With PBEsol, we obtain for the (0 0 1) surface plane of orthorhombic perovskite strontium hafnium oxide (Pnma) (5.7 Å thick) a VBM depth below vacuum of 5.33 eV.
Calculations on the (11-20) surface plane of germanium(II) sulfide (R3m) (22.6 Å thick) with BLYP yield a VBM depth below vacuum of 4.35 eV. Experiment gives GeS (orthorhombic (GeS-type, Pnma)) an ionisation energy of 5.7 eV (photoemission).
Calculations on the (0 1 0) surface plane of Ag2GeS3 (Cmc2_1) (10.4 Å thick) with PBE yield a VBM depth below vacuum of 5.61 eV.
With HSE06@PBE, we obtain for the (0001) surface plane of α-quartz silicon(IV) oxide (9.1 Å thick) a VBM depth below vacuum of 9.73 eV. As measured, SiO2 (amorphous) has an ionisation energy of 9.4 eV.
Calculations on a 2D slab of Sc2Ge2Se5 (P-3m1) (2L) with HSE06 yield a VBM depth below vacuum of 6.00 eV.
With HSE06@PBE, we obtain for a 2D slab of tungsten sulfide selenide (C2/m) (2L) a VBM depth below vacuum of 5.28 eV.
With LDA, we obtain for the (100) surface of orthorhombic ZnGeN2 (Pna21) (5.4 Å film) a VBM depth below vacuum of 5.92 eV.
Calculations on the (1 1 0) surface plane of vanadium nickel silicide (VNiSi) (F-43m) (7.8 Å thick) with PBE (remark: doubtful: the k-points may have missed a band edge, or a crossing of bands) yield a VBM depth below vacuum of 4.79 eV.
With LDA, we obtain for a 2D slab of indium gallium selenide (InGaSe2) (P-3m1) (3L) (remark: doubtful) a VBM depth below vacuum of 5.76 eV.
Calculations on the (10-10) surface plane of ZrSiC2 (P6_3mc) (5.9 Å thick) with PBE yield a VBM depth below vacuum of 4.44 eV.
With HSE06, we obtain for the (11-20) surface plane of Al5PAs4 (R3m) (4.0 Å thick) a VBM depth below vacuum of 6.19 eV.
With revTPSS, we obtain for a neutral S vacancy (next to 3 Bi) in a sheet of SnBiSbS4 (28-atom cell) a VBM depth below vacuum of 5.24 eV.
Calculations on the (11-20) surface plane of InAlAsSb (P3m1) (8.6 Å thick) with r2SCAN yield a VBM depth below vacuum of 5.31 eV.
Calculations on the (110) surface of AlN (F-43m) (6.2 Å film) with HSE06@PBE yield a VBM depth below vacuum of 6.64 eV. When AlN (P63mc) is measured, the ionisation energy is 9.5 eV (air-exposed epitaxial film, unchanged after sputter and anneal, synchrotron ARUPS).
Calculations on a 2D slab of SnZnSSe (R3m) (2L) with HSE06@PBE (remark: doubtful) yield a VBM depth below vacuum of 5.58 eV.
Calculations on the (11-20) surface plane of Zn3SSe2 (P3m1) (4.0 Å thick) with PBE yield a VBM depth below vacuum of 5.93 eV.
Calculations on the (0 1 0) surface plane of sodium silver chloride (Na3Ag2Cl5) (Immm) (11.0 Å thick) with r2SCAN yield a VBM depth below vacuum of 5.55 eV.
Calculations on the (11-20) surface plane of TiSiC2 (P3m1) (8.1 Å thick) with HSE06 yield a VBM depth below vacuum of 4.73 eV.
Calculations on the (11-20) surface plane of In2AsSb (P3m1) (8.9 Å thick) with PBE+D3(BJ) yield a VBM depth below vacuum of 4.90 eV.
Calculations on the (001) surface of CaZnF4 (I41/a) (8.2 Å film) with HSE06@PBE yield a VBM depth below vacuum of 10.27 eV.
With LDA, we obtain for the (11-20) surface plane of InBP2 (R3m) (3.6 Å thick) a VBM depth below vacuum of 5.56 eV.
With PBE, we obtain for a 2D slab of Ga2SeS a VBM depth below vacuum of 5.51 eV.
Calculations on the (0001) surface plane of indium sulphide (R-3c) (11.6 Å thick) with HSE06@PBE yield a VBM depth below vacuum of 7.37 eV.
With SCAN, we obtain for a 2D slab of tungsten molybdenum oxide (WMoO6) (Amm2) (1L) (remark: doubtful) a VBM depth below vacuum of 8.33 eV.